First-principles data

Fe6Ta4O19 (10-10) surface [No. 162] by r2SCAN meta-GGA -> E_vac − E_VBM 6.47 eV
Sn2SiO4 [No. 13] by r2SCAN+rVV10 -> ρ 5.39 g/cc, E_compound − E_competing phases 62 meV/atom, atomization energy per atom 5.39 eV atom⁻¹
S (10-11) surface [No. 148] by r2SCAN+rVV10 -> E_vac − E_VBM 5.90 eV
NaAlGe2Se2 [R3m] by r2SCAN+rVV10 -> bulk elastic modulus 35 GPa
NaBaSb [No. 189] by r2SCAN+rVV10 -> modulus of rigidity (G) 21 GPa, Young's modulus 50 GPa
Ag3As [No. 44] by r2SCAN+rVV10 -> net spin moment 0.00 μB/atom
Bi2OS2 [P4/nmm] by HSE06 with spin-orbit coupling -> calculated VBM–CBM gap 0.68 eV; vs measured: band gap = 0.99 eV (tetragonal layered, CeOBiS2 type, powder, diffuse reflectance)
Pd3B2 [No. 194] by r2SCAN meta-GGA -> net spin moment 0.00 μB/atom
CoIrO3 [No. 161] by r2SCAN+U -> volume 10.5 A^3/atom
Li4Ni3Mn3Nb2O16 [No. 1] by r2SCAN+U -> modulus of rigidity (G) 63 GPa, Young's modulus 160 GPa
W2Te3 [No. 2] by r2SCAN+rVV10 -> E_form -0.03 eV atom⁻¹
clinopyroxene ZnSiO3 [No. 15] by HSE06 hybrid DFT -> calculated smallest direct band-gap energy E_g,dir 5.70 eV
CuPt2ScO6 [No. 65] by r2SCAN meta-GGA -> volume 11.3 A^3/atom
CoPdGa3 [No. 156] by r2SCAN meta-GGA -> bulk elastic modulus 144 GPa
MgIrAs2Se6 [P21] by r2SCAN+rVV10 -> calculated smallest direct band-gap energy E_g,dir 1.05 eV
Sr2Ca2Fe6Ru2GeSi7 [No. 99] by r2SCAN meta-GGA (remark: the magnetic order is undecided) -> largest atomic magnetic moment 2.61 μB, magnetic polarization J 0.00 T, modulus of the electron spin polarization P(E_F) 0.00 %, magnetic energy difference ΔE = E_other − E_FM (lowest-energy other order) -16.2 meV per magnetic atom
ZnBe2S3 [C2] by r2SCAN+rVV10 -> calculated VBM–CBM gap 3.55 eV
MgBe2H6 (1 0 0) surface [No. 15] by r2SCAN meta-GGA -> E_vac − E_VBM 7.39 eV
TiMoSi2 [No. 8], spin polarisation off by r2SCAN meta-GGA -> calculated VBM–CBM gap 0.00 eV
YSnRuO6 [No. 163], double counting: following, bands: pbesol, kelvin: 600 by PBEsol+DMFT at 600 K -> smaller of the magnetic-ion shares of the valence and conduction band edge states in DMFT, taken as 0 when no gap exists or a wide band sets it 50 %
Lu2Ta3ReRu8OsSn5 [No. 1] by r2SCAN meta-GGA -> E_form -0.43 eV atom⁻¹
TiSiH [No. 63] by r2SCAN meta-GGA -> volume 10.3 A^3/atom
Fr2Te (2 1 0) surface [No. 225] by r2SCAN+rVV10 -> E_surf 0.28 J/m^2
GeTeS [Pmmn] by r2SCAN+rVV10 -> E_form -0.11 eV atom⁻¹
FePd2Se2 [No. 72] by DFT (PBEsol) -> modulus of rigidity (G) 56 GPa, Young's modulus 148 GPa
Li2Sr12Mn4Ru3O27 [No. 143] by r2SCAN+U -> ρ 5.25 g/cc, E_compound − E_competing phases 21 meV/atom
CaYFe4Si4 [P4/mmm] by DFT (PBEsol) -> ρ 5.26 g/cc, E_compound − E_competing phases 24 meV/atom, D(E_F) 0.91 per eV per atom
NbMn3Ir5 [No. 146] by LDA, by the generalised Bloch theorem -> spin-spiral period from the generalized Bloch theorem 22 Å
Sc6Ge [No. 4], spin polarisation off by r2SCAN meta-GGA -> ρ 3.50 g/cc, atomization energy per atom 4.28 eV atom⁻¹, D(E_F) 1.209 per eV per atom
Mn4Ni3Cu8Au [No. 99] by r2SCAN meta-GGA -> energy of the lowest non-altermagnetic order relative to the lowest altermagnetic order -20.6 meV per magnetic atom
BaTaAg [No. 59] by r2SCAN meta-GGA -> volume 30.0 A^3/atom
BiCu(CO3)2 [No. 19] by r2SCAN+rVV10 -> net spin moment 0.00 μB/atom